Simulation summary

compound  space group  method  bulk modulus B [GPa]  expt.
In2AlGaP2As2  P2  DFT (PBEsol)  69  -
Nb2Co3Ag  Ama2  DFT (PBEsol)  203  -
SbP₅  P2₁/m  DFT (PBEsol)  50  -
Zr₆RuSe₂  P-62m  HSE12s  131  -
Cs₂SnBr₄I₂  I4/mmm  DFT (PBEsol)  11  -
SiS₂  P4₂/nmc  rev-vdW-DF2  36  -
HgAlBSnO₆  R3  DFT (r2SCAN)  110  -
Sr2BiSbO6  R3  DFT (r2SCAN)  105  -
Zr₃Zn₂O  P4₁32  DFT (PBEsol)  141  -
PbFCl-type BaHCl  -  DFT (PBEsol)  37  -
Mg2PtSn  P4/mmm  DFT (PBEsol)  72  -
Zr₂PtGe₂  C2/m  DFT (PBEsol)  159  -
CoTeS2  R-3m  MACE-MPA-0 (machine-learned potential)  66  -
MgIrZn  Imma  hybrid DFT (HSE06)  135  -
ordered LuPt₅As₀.₅P₀.₅  I4/mmm  PET-MAD-S 1.6 (machine-learned potential)  172  -
CaCu₂Ge  P6₃/mmc  DFT (PBEsol)  66  -
TiNb₃Ni₄  I4mm  PET-OMat-S (machine-learned potential)  173  -
ordered Mg₁.₅Cd₀.₅Hf₂Pt₃  Pm  PET-MAD-S 1.6 (machine-learned potential)  128  -
Sc₂Ta₃C₄  C2/m  MACE-MPA-0 (machine-learned potential)  202  -
BiAs₃S₆  P2₁/m  PET-OMAD-S+D3(BJ) (machine-learned potential)  45  -
In6Ga2PtO8  Fm-3m  SevenNet-l3i5 (machine-learned potential)  115  -
LaPd₂ZnHg  F222  DFT (PBEsol)  96  -
MnNi3Ga  C2/c  PET-OMat-S (machine-learned potential)  143  -
CoAlO4  Cmmm  DFT (r2SCAN)  231  -
CuBS2  I-42d  DFT (r2SCAN)  123  -
lithium niobate-type MgTiO₃  -  DFT (PBEsol)  171  MgTiO3 (R-3): bulk modulus = 161 GPa (single crystal, high-pressure single-crystal X-ray diffraction)
InAl₂P₂As  Imm2  GFN1-xTB (tight binding)  68  -
Ni₃Cu₄  C2/m  PET-OMat-S (machine-learned potential)  172  -
ordered TiTa₀.₅Nb₁.₅Mo₅  Pmmm  MACE-MPA-0 (machine-learned potential)  243  -
AgAuHg₂S₂  P-1  DFT (r2SCAN)  28  -
Co₂Pt₂Ni₇  C2/m  PET-OMat-S (machine-learned potential)  204  -
Mg₂PtPd₃  Cmmm  PET-OMAD-S (machine-learned potential)  137  -